First-principles data

With HSE06, we obtain for tetragonal Zr5Ru3 in P4/mmm (-0.75% [110] uniaxial strain) a wavenumber of the lowest-lying optical phonon at the Brillouin zone centre (negative if imaginary) of 64.84 1/cm.

Calculations on orthorhombic K4SiGeP4 in I222 (+2% [001] uniaxial strain) with PBEsol yield a wavenumber of the lowest-lying optical phonon at the Brillouin zone centre (negative if imaginary) of 76.66 1/cm, a mean high-frequency relative permittivity of 5.900 and a zero-frequency electronic refractive index (directional average) of 2.429.

Calculations on hexagonal BaPt3Ag2 in P6/mmm with vdW-DF2 yield a wavenumber of the lowest-lying optical phonon at the Brillouin zone centre (negative if imaginary) of 22.02 1/cm.

With SevenNet-l3i5 (machine-learned potential), we obtain for rhombohedral AgAl4 in R-3m a wavenumber of the lowest-lying optical phonon at the Brillouin zone centre (negative if imaginary) of 50.72 1/cm.

With rVV10, we obtain for trigonal P2Se3 in P-3m1 a wavenumber of the lowest-lying optical phonon at the Brillouin zone centre (negative if imaginary) of -93.27 1/cm.

Calculations on CsCl-type RuSi in Pm-3m (under uniaxial strain of -3.6% in the [111] direction, other dimensions fixed) with PBEsol yield a wavenumber of the lowest-lying optical phonon at the Brillouin zone centre (negative if imaginary) of 241.1 1/cm.

With PBEsol, we obtain for tetragonal ScZnGa5 in P4/mmm a wavenumber of the lowest-lying optical phonon at the Brillouin zone centre (negative if imaginary) of 54.62 1/cm, a phonon-limited basal-plane resistivity at 300 K of 21.10 uOhm cm, a phonon-limited resistivity along the c axis at 300 K of 23.29 uOhm cm, a total EPC strength λ of 0.727 and an electron MFP at 300 K of 5.776 nm.

Calculations on GaAl4AsSb4 in R3m (+3% biaxial strain in the (0001) plane, other dimensions held) with r2SCAN yield a wavenumber of the lowest-lying optical phonon at the Brillouin zone centre (negative if imaginary) of 40.40 1/cm.

Calculations on CBrN in Pmmn with HSE06+D3 yield a wavenumber of the lowest-lying optical phonon at the Brillouin zone centre (negative if imaginary) of 18.62 1/cm.

Calculations on rhombohedral Rh5Sn in R32 with PBEsol yield a wavenumber of the lowest-lying optical phonon at the Brillouin zone centre (negative if imaginary) of 87.41 1/cm, a phonon-limited basal-plane resistivity at 300 K of 57.93 uOhm cm, a phonon-limited resistivity along the c axis at 300 K of 57.87 uOhm cm, a total EPC strength λ of 0.489 and an electron MFP at 300 K of 2.154 nm.

Calculations on orthorhombic VNb in Cmmm with r2SCAN yield a wavenumber of the lowest-lying optical phonon at the Brillouin zone centre (negative if imaginary) of 138.5 1/cm.

Calculations on monoclinic Sc4S3O3 in C2 with PET-OMat-S (machine-learned potential) yield a wavenumber of the lowest-lying optical phonon at the Brillouin zone centre (negative if imaginary) of 18.15 1/cm.

With SevenNet-l3i5 (machine-learned potential), we obtain for cubic Fe3Ge in Pm-3m (+1.6% isotropic strain within the (001) plane) a wavenumber of the lowest-lying optical phonon at the Brillouin zone centre (negative if imaginary) of 111.4 1/cm.

With GFN1-xTB (tight binding), we obtain for zinc blende GaAs (+2.25% shear, axes [001] and [110]) a wavenumber of the lowest-lying optical phonon at the Brillouin zone centre (negative if imaginary) of 208.8 1/cm.

With PBEsol, we obtain for tetragonal Mg6AuGa in I4/mmm a wavenumber of the lowest-lying optical phonon at the Brillouin zone centre (negative if imaginary) of 11.51 1/cm.

With HSE06, we obtain for rhombohedral NiSnF6 in R-3 (pressurized to 5 GPa) a wavenumber of the lowest-lying optical phonon at the Brillouin zone centre (negative if imaginary) of 159.4 1/cm.

Calculations on cubic CaF2 with r2SCAN yield a wavenumber of the lowest-lying optical phonon at the Brillouin zone centre (negative if imaginary) of 262.3 1/cm, a lattice thermal conductivity at 300 K, averaged over x, y and z of 10.98 W m-1 K-1 and a lattice thermal conductivity (κxx + κyy + κzz)/3 at 300 K with one isotope per element of 11.04 W m-1 K-1. In the lab, CaF2 (Fm-3m) shows a thermal conductivity of 10 W/(m K) (295 K).

With PET-OMat-S (machine-learned potential), we obtain for hexagonal HCl in P63mc a wavenumber of the lowest-lying optical phonon at the Brillouin zone centre (negative if imaginary) of -104.8 1/cm.

Calculations on orthorhombic K2Li2TiS4 in C222 with r2SCAN yield a wavenumber of the lowest-lying optical phonon at the Brillouin zone centre (negative if imaginary) of 30.59 1/cm, a mean high-frequency relative permittivity of 3.587 and a zero-frequency electronic refractive index (directional average) of 1.894.

Calculations on monoclinic PbMg2ZnSe4 in Pm with HSE06 yield a wavenumber of the lowest-lying optical phonon at the Brillouin zone centre (negative if imaginary) of 29.35 1/cm.

Calculations on orthorhombic Ni2PtAl3 in Cmmm (in the Ni2CuAl3 lattice) with EAM (force field) yield a wavenumber of the lowest-lying optical phonon at the Brillouin zone centre (negative if imaginary) of -50.00 1/cm.

With HSE06, we obtain for hexagonal La2CdCuSi2 in P-6m2 a wavenumber of the lowest-lying optical phonon at the Brillouin zone centre (negative if imaginary) of 55.41 1/cm.

Calculations on tetragonal BaSrCa2Bi2O in I4mm with HSE06 yield a wavenumber of the lowest-lying optical phonon at the Brillouin zone centre (negative if imaginary) of 52.97 1/cm.

With MACE-MPA-0+D3(BJ) (machine-learned potential), we obtain for Zn2Ge2P2SbAs in P1 (+1.6% biaxial strain in the (001) plane) a wavenumber of the lowest-lying optical phonon at the Brillouin zone centre (negative if imaginary) of 67.61 1/cm.

With PET-MAD-S 1.6 (machine-learned potential), we obtain for orthorhombic SrCaMg4Zn2Sn2 in Amm2 a wavenumber of the lowest-lying optical phonon at the Brillouin zone centre (negative if imaginary) of 69.85 1/cm.

Calculations on MgSc2Pd3 in P4/mmm (at 10 GPa) with r2SCAN yield a wavenumber of the lowest-lying optical phonon at the Brillouin zone centre (negative if imaginary) of 93.33 1/cm.

With MACE-MPA-0 (machine-learned potential), we obtain for tetragonal Pb3GeO4 in I4mm a wavenumber of the lowest-lying optical phonon at the Brillouin zone centre (negative if imaginary) of 48.59 1/cm.

Calculations on monoclinic CaPtAs2O8 in C2/m with r2SCAN yield a wavenumber of the lowest-lying optical phonon at the Brillouin zone centre (negative if imaginary) of 52.90 1/cm, a mean high-frequency relative permittivity of 3.961 and a zero-frequency electronic refractive index (directional average) of 1.990.

Calculations on SnPtS2Se2 in P-3m1 (+2% biaxial strain in the (0001) plane, other dimensions held) with rVV10 yield a wavenumber of the lowest-lying optical phonon at the Brillouin zone centre (negative if imaginary) of 27.32 1/cm.

Calculations on Zr3C2 in P-3m1 (-1.5% biaxial strain in the (11-20) plane) with HSE06 yield a wavenumber of the lowest-lying optical phonon at the Brillouin zone centre (negative if imaginary) of 123.8 1/cm.

With PET-MAD-S 1.6 (machine-learned potential), we obtain for Cd2Mg2SSe3 in Amm2 a wavenumber of the lowest-lying optical phonon at the Brillouin zone centre (negative if imaginary) of 39.32 1/cm.

With r²SCAN+rVV10, we obtain for rhombohedral Ge2BiSbTe5 in R3m a wavenumber of the lowest-lying optical phonon at the Brillouin zone centre (negative if imaginary) of 25.89 1/cm.